Calculated properties

When C2H7NS (space group Cc, no. 9) (1.5 GPa) is calculated with HSE06+D3, the CBM effective mass is 1.32 m_e.
We ran PBEsol on YCuSnS3 (yttrium copper tin sulfide) (space group P21/m, no. 11) and found that its lowest zone-center optical phonon frequency (negative if imaginary) is 44.09 cm^-1, its mean high-frequency relative permittivity is 10.27 and its n_avg (long-wavelength limit, mean over directions) is 3.205.
When Ag2BiGaS4 (silver bismuth gallium sulfide) (space group I-42m, no. 121) is calculated with r2SCAN, the CBM effective mass is 0.61 m_e.
We ran r2SCAN+rVV10 on Hf2Ni12Si7 (hafnium nickel silicide) (space group P-3, no. 147) and found that its volume is 12.0 A^3/atom.
We ran r2SCAN on Pt2Si3 (space group P63/mmc) (+3% biaxial strain in the (10-10) plane) and found that its density of states within about 0.2 eV of the Fermi energy is 0.281 states/eV per atom and its half-trace of the in-plane stress tensor (compression negative) is 7.730 GPa.
When MoZrTi2O8 (molybdenum zirconium titanium oxide) (space group P422, no. 89) (4.5 GPa) is calculated with SCAN, the maximum local spin moment is 1.669 Bohr magnetons.
When the Cr-Hg compound CrHg3 (space group I4/mmm, no. 139) is calculated with HSE06 (remark: not the ground state), the density of states within about 0.4 eV of the Fermi energy is 0.330 states/eV per atom, the highest Γ-point phonon frequency of the simulation cell is 114.5 cm^-1 and the maximum local spin moment is 4.463 Bohr magnetons.
When Co2NiPtTi2W2 (space group Cmmm, no. 65) ((001) in-plane biaxial strain of -1%) is calculated with r2SCAN, the calculated bandgap is 0.00 eV.
When triclinic CaGe2O5 is calculated with PBEsol, the calculated bandgap is 2.71 eV.
When an ultrathin sheet of Mo2S2SeTe is calculated with LDA, the calculated bandgap is 1.43 eV.
We ran MACE-MPA-0 (machine-learned potential) on Hg2Zn3Se4Te (space group Imm2) and found that its volume is 27.6 A^3/atom.
We ran PBEsol on an ultrathin sheet of SnZnSe2 (tin zinc selenide) (remark: doubtful) and found that its ionization energy is 5.25 eV.
When Ga2AlN3 (gallium aluminum nitride) (space group Cm, no. 8) is calculated with HSE06@PBE, the calculated minimum direct band gap is 3.893 eV. In the lab, Ga2AlN3 (alloy, P63mc) shows a band gap of 4.09 eV (film, photoluminescence peak).
We ran PBEsol on the V-Ir compound VIr5 (space group Cmmm, no. 65) and found that its lattice parameter a is 3.806 Å, its lattice constant b is 11.39 Å, its lattice parameter c is 3.815 Å, its calculated density is 20.32 g/cm3 and its average nearest-neighbor distance ⟨dNN⟩ is 2.657 Å.
We ran MACE-MPA-0 (machine-learned potential) on Cd2SnS3 (space group P-3m1) and found that its c44 is 30.01 GPa, its ν (Hill average) is 0.336, its polycrystalline longitudinal sound velocity is 4.279 km s⁻¹, its S-wave velocity of the polycrystalline material is 2.126 km s⁻¹ and its ΘD (elastic) is 252.7 K.
We ran r2SCAN on Fe3CoPtNi7 (space group Pmm2) and found that its enthalpy of formation is -0.16 eV atom⁻¹.